Calculated properties

PbGa (Pm3̄m, no. 221) by GGA-PBE => electronic density of states near the Fermi level (within about 0.2 eV) 0.475 states/eV per atom, average Fermi velocity 13.38 10⁵ m/s
V2CGe (P63/mmc), on the lattice of Cr2CGe by rVV10 => calculated energy gap 0.0 eV [lab value: unstrained V2CGe (MAX phase, P63/mmc): band gap = 0 eV (a metal, no gap)]
alpha-Sb₂O₃ by rev-vdW-DF2 => mean atomic volume 17 Å³/atom [lab value: volume = 17.17 Å³/atom (diffraction)]
ScIn2GaN4 (P3m1) by GGA-PBE (remark: doubtful) => ε(0) 14
rock-salt CoO (Fm3̄m, no. 225) by rigid-ion Morse (force field) (remark: not the ground state) => bulk modulus K 159 GPa [lab value: bulk modulus = 180 GPa]
Sc₂ZnSi (P4/mmm, no. 123) by SevenNet-l3i5 (machine-learned potential) => enthalpy of formation -0.6 eV atom⁻¹
CoNiAl₃ (R3m, no. 160) by PET-OMat-S (machine-learned potential) (remark: without LO-TO splitting) => highest phonon wavenumber at q = 0 (without LO–TO splitting) 366 1/cm
CuMnV₂O₆ (R3, no. 146) by PBE+U => total magnetic moment per atom 0.6 μB/atom